According to DFT (r2SCAN), NaCd$_{4}$P$_{3}$ (No. 166) has a volume of 23 Å³ per atom. According to DFT (r2SCAN), Zr3N2 (Immm) has a volume of 15 Å³ per atom. According to DFT (r2SCAN), SmPdP (P63/mmc) has a volume of 20 Å³ per atom. According to DFT (r2SCAN), SrPdF$_{6}$ (No. 148) has a volume of 15 Å³ per atom. At the DFT (r2SCAN) level, LaGaO3 (Pm-3m) shows a volume of 12 Å³ per atom. Experimentally, LaGaO3 (Pnma) has a volume of 11.74 Å³/atom (diffraction). According to r²SCAN+U+rVV10, CoRe$_{2}$O$_{8}$ (No. 164) has a volume of 15 Å³ per atom. At the r²SCAN+rVV10 level, SrAg2SiSe3S (P1) shows a volume of 24 Å³ per atom. According to r²SCAN+rVV10, CrPSe$_{4}$ (No. 12) has a volume of 23 Å³ per atom. At the DFT (r2SCAN) level, ordered In$_{0.5}$Al$_{0.5}$O (No. 166) shows a volume of 12 Å³ per atom. At the DFT (r2SCAN) level, Ir$_{2}$S$_{3}$ (iridium sesquisulfide) (No. 60) shows a volume of 16 Å³ per atom. At the r²SCAN+rVV10 level, CuIn5Se4S4 (P-42m) shows a volume of 26 Å³ per atom. At the DFT (r2SCAN) level, CaZn3O4 (Cm) shows a volume of 13 Å³ per atom. At the r²SCAN+U level, orthorhombic holmium orthoferrite shows a volume of 11 Å³ per atom. When HoFeO3 (Pnma) is measured, the volume is 11.22 Å³/atom (diffraction). At the DFT (r2SCAN) level, CsCl-type LaIn (Pm-3m) shows a volume of 31 Å³ per atom. At the r²SCAN+U level, Ag$_{2}$CrO$_{2}$ (No. 164) shows a volume of 13 Å³ per atom. At the DFT (r2SCAN) level, SrMg$_{2}$P$_{2}$ (No. 164) shows a volume of 23 Å³ per atom. According to r²SCAN+rVV10, SrCl$_{2}$·2H$_{2}$O (No. 15) has a volume of 13 Å³ per atom. In experiments on it, the volume is 13.43 Å³/atom (300 K, diffraction). According to r²SCAN+rVV10, cinnabar-type mercuric selenide (No. 154) has a volume of 26 Å³ per atom. Experimentally, HgSe (F-43m) has a volume of 28.15 Å³/atom (diffraction). At the r²SCAN+U level, MgV$_{4}$O$_{9}$ (No. 85) shows a volume of 11 Å³ per atom. At the r²SCAN+rVV10 level, LiMnO$_{4}$·3H$_{2}$O (No. 186) shows a volume of 9 Å³ per atom. At the DFT (r2SCAN) level, Np(P$_{2}$S$_{6}$)$_{2}$ (No. 88) shows a volume of 25 Å³ per atom. Measurements on it find a volume of 23.77 Å³/atom (100 K, diffraction). At the r²SCAN+rVV10 level, TlNdSe$_{2}$ (No. 166) shows a volume of 30 Å³ per atom. According to r²SCAN+rVV10, HgSbP (No. 156) has a volume of 24 Å³ per atom. According to DFT (r2SCAN), Sr$_{2}$ZnGe$_{2}$OS$_{6}$ (No. 113) has a volume of 23 Å³ per atom. Experimentally, Sr2ZnGe2OS6 (P-421m) has a volume of 22.92 Å³/atom (293 K, diffraction). At the r²SCAN+U level, K2NiF4 (I4/mmm) shows a volume of 15 Å³ per atom. Experimentally, it has a volume of 14.99 Å³/atom (diffraction). At the r²SCAN+rVV10 level, SiS2-type beryllium chloride shows a volume of 22 Å³ per atom. In experiments on it, the volume is 22.58 Å³/atom (diffraction). At the DFT (r2SCAN) level, ScPdZn (No. 63) shows a volume of 17 Å³ per atom. According to DFT (r2SCAN), Sr$_{2}$TiO(AsO$_{4}$)$_{2}$ (No. 9) has a volume of 13 Å³ per atom. At the r²SCAN+rVV10 level, BiTeI (bismuth telluride iodide) (No. 156) shows a volume of 38 Å³ per atom. According to DFT (r2SCAN), BiCu(PO4)2 (P21/m) has a volume of 13 Å³ per atom. According to DFT (r2SCAN), PbBiO(AsO$_{4}$) (No. 12) has a volume of 15 Å³ per atom. At the DFT (r2SCAN) level, Ca$_{3}$Ga$_{3}$NbSi$_{2}$O$_{14}$ (CNGS) (No. 150) shows a volume of 12 Å³ per atom.